According to DFT (PBEsol), rutile germania (uniaxial [001] strain of +2%, laterally clamped) (remark: without LO-TO splitting) has a top optical phonon of 796 cm-1. As measured, unstrained GeO2 (rutile, P42/mnm) has a highest zone-centre phonon of 870 cm⁻¹ (B2g Raman).
According to SevenNet-0 (machine-learned potential), CdMgO₄Zn₂ (Cm, #8) (remark: without LO-TO splitting) has a top optical phonon of 524 cm-1.
According to MACE-MPA-0 (machine-learned potential), Ba₂CeO₆Sn (P4/mmm, #123) (remark: without LO-TO splitting) has a top optical phonon of 652 cm-1.
According to SevenNet-0 (machine-learned potential), K2AgNiF6 (Fm-3m) (remark: without LO-TO splitting) has a top optical phonon of 387 cm-1.
At the MACE-MPA-0 (machine-learned potential) level, Bi2O5 (Cmmm) (remark: without LO-TO splitting) shows a top optical phonon of 531 cm-1.
At the Stillinger-Weber (force field) level, Cd₂Te₅Zn₃ (R3m, #160) (remark: without LO-TO splitting) shows a top optical phonon of 270 cm-1.
At the PET-OMat-S (machine-learned potential) level, HgMn₃S₂Te₂ (P3m1, #156) (remark: without LO-TO splitting) shows a top optical phonon of 290 cm-1.
According to DFT (PBE), sphalerite zinc telluride (-0.5% isotropic strain within the (001) plane) (remark: without LO-TO splitting) has a top optical phonon of 169 cm-1. When unstrained ZnTe (zinc blende, F-43m) is measured, the highest zone-centre phonon is 177 cm⁻¹ (single crystal, 300 K, off-resonance Raman).